Computed values

iron platinum (R$\bar{3}$m, no. 166), (11$\bar{2}$0)-oriented surface, film 6.7 angstroms in thickness | SevenNet-l3i5 (machine-learned potential) | γ$_{surf}$: 1.95 J/m²
orthorhombic perovskite magnesium metagermanate, (001)-oriented surface, film 5.0 angstroms in thickness | WC | theoretical band gap: 2.33 eV [experimental value: bulk MgGeO3 (Pbca): optical gap 5.68 eV (polycrystal, 295 K, diffuse reflectance)]
boron monophosphide (P6$_3$/mmc, no. 194), two-dimensional structure, layer count 3 | r2SCAN | ionisation energy: 5.34 eV
zinc germanium diarsenide (R3m, no. 160), (11$\bar{2}$0)-oriented surface, film 6.0 angstroms in thickness | PET-MAD-S 1.6 (machine-learned potential) | γ$_{surf}$: 0.68 J/m²
Ga$_3$PAsSb (Imm2, no. 44), (100)-oriented surface, film 4.0 angstroms in thickness | HSEsol | theoretical lowest direct band-gap energy E$_{dir}$: 1.633 eV
Y3InN4 (R-3m), neutral In vacancy, under +1.2% of biaxial strain in the (0001) plane ({111} on the underlying cubic axes), 32-atom cell, from the pure elements | r2SCAN+D3(BJ)-ATM (remark: doubtful) | energy of formation: 5.87 eV
Sr2CaF6 (P-3m1), neutral Ca vacancy, 36-atom cell | LDA | theoretical largest energy gap near the Fermi level: 6.937 eV | theoretical ε(lowest unoccupied) − ε(highest occupied): 0.000 eV
Zr3SnO8 (I-42m) | PBE | enthalpy of mixing ΔH$_{mix}$ from the P42/nmc end members SnO$_2$ and ZrO$_2$: -9.705 meV/atom
PdSn (Pnma), (001) surface, 12.6 Å film | r2SCAN+SOC | density of states N(E) averaged over approximately E$_F$ ± 0.2 eV: 0.431 states/eV per atom
alumotantite (aluminum orthotantalate), (010)-oriented surface, film 5.7 angstroms in thickness | PBE | ionisation energy: 7.48 eV
Ta$_2$NbSi$_6$ (C222, no. 21) | LDA (remark: doubtful: it includes the strain energy of another functional's geometry) | E$_{form}$: -0.59 eV/atom
Ta$_2$WMo$_2$ (C2/m, no. 12), (100)-oriented surface, film 19.4 angstroms in thickness | EAM (force field) | γ$_{surf}$: 2.38 J/m²
NbW$_3$S$_7$Se (Pm, no. 6), V$_\text{S}^{0}$ defect (site 7 of 7), 24-atom simulation cell, with respect to the elemental phases | PBE+D3(BJ) | energy of formation: 3.15 eV
CoFe (R$\bar{3}$m, no. 166), (11$\bar{2}$0)-oriented surface, film 7.6 angstroms in thickness | PET-OMat-S (machine-learned potential) | γ$_{surf}$: 2.44 J/m²
ordered Ga$_{0.5}$Al$_{0.5}$ (R$\bar{3}$m, no. 166), (10$\bar{1}$0)-oriented surface, film 10.0 angstroms in thickness | PET-OMat-S (machine-learned potential) | γ$_{surf}$: 0.58 J/m²
CdCl2-type nickelous chloride | rev-vdW-DF2 | max. atomic spin moment m$_s$: 1.422 μ_B [experimental value: ordered moment 2.11 μB (for Ni)]
Ti3Co2NiGeSi2 (Pm) | r2SCAN | density of states N(E) averaged over approximately E$_F$ ± 0.4 eV: 0.683 states/eV per atom
LiAsSe$_2$ (C2/m, no. 12), (110)-oriented surface, film 16.2 angstroms in thickness | HSE06@PBE | electron affinity: 4.76 eV
CoCu (P$\bar{6}$m2, no. 187), (11$\bar{2}$0)-oriented surface, film 8.6 angstroms in thickness | PBEsol | γ$_{surf}$: 2.34 J/m²
Li2NbVF6 (R3) | PBEsol (remark: doubtful) | m$_h$* (harmonic average over directions): 2.766 m_0
TiTaGe$_2$Si$_2$ (C2, no. 5), Hf$_\text{Ta}$ defect, site fraction 1/6 | PBE | density of states N(E) averaged over approximately E$_F$ ± 0.4 eV: 0.292 states/eV per atom
Ge$_2$SbAsTe$_5$ (P3m1, no. 156), V$_\text{Te}^{0}$ defect (next to 3 Sb), 36-atom simulation cell, with respect to the elemental phases | MACE-MPA-0 (machine-learned potential) (remark: doubtful: it includes the strain energy of another functional's geometry) | energy of formation: 1.04 eV
TiPtS$_4$ (P$\bar{3}$m1, no. 164), In$_\text{Ti}$ defect, site fraction 1/4 | rev-vdW-DF2 | density of states N(E) averaged over approximately E$_F$ ± 0.4 eV: 0.184 states/eV per atom
Hf3TiSe8, neutral Ti-on-Hf antisite in a sheet, 36-atom cell, from the pure elements | PET-OMat-S (machine-learned potential) | energy of formation: 0.78 eV
Pt$_5$NiGe$_3$Si (Amm2, no. 38), Sb$_\text{Ge}$ defect (7-fold site), site fraction 1/9 | PBEsol | a: 7.399 Å | unit-cell parameter b: 3.478 Å | c-axis length: 12.04 Å | average bond length at the dopant site (7 nearest neighbors): 2.642 Å | change in average atomic volume: 1.687 %
molybdenum(IV) selenide, Mo$_\text{Se}^{0}$ defect in a sheet, -1% in-plane biaxial strain, 36-atom supercell | PBEsol (remark: doubtful) | electron affinity: 4.51 eV
ordered WS$_{1.5}$Se$_{0.5}$ (Pmn2$_1$, no. 31), two-dimensional structure, 1L | PBE+D3(BJ) (remark: doubtful) | ionisation energy: 5.72 eV
CsKNiF$_6$ (F$\bar{4}$3m, no. 216), V$_\text{F}^{0}$ defect, periodic cell with 36 atoms | PBEsol | net spin magnetic moment per cell: 1 μ_B | max. atomic spin moment m$_s$: 0.731 μ_B
CoNi$_2$ (P$\bar{3}$m1, no. 164), (0001)-oriented surface, film 12.0 angstroms in thickness | vdW-DF | density of states N(E) averaged over approximately E$_F$ ± 0.2 eV: 1.269 states/eV per atom | spin polarization near E$_F$: -75.75 % | max. atomic spin moment m$_s$: 1.690 μ_B
Hf$_3$Ge$_2$ (P4/mbm, no. 127) | PBEsol | density of states N(E) averaged over approximately E$_F$ ± 0.4 eV: 0.624 states/eV per atom
tetragonal tin(II) oxide | LDA (remark: doubtful: so small a gap may close between the k-points) | theoretical band gap: 0.04 eV [experimental value: band gap 0.7 eV]
Li2CdSnS4 (Pmn21), Cl substituting for S (site 2 of 3), 1 in 16 | PBE | a: 8.046 Å | unit-cell parameter b: 7.151 Å | c-axis length: 6.598 Å | average bond length at the dopant site (4 nearest neighbors): 2.622 Å | change in average atomic volume: 1.446 %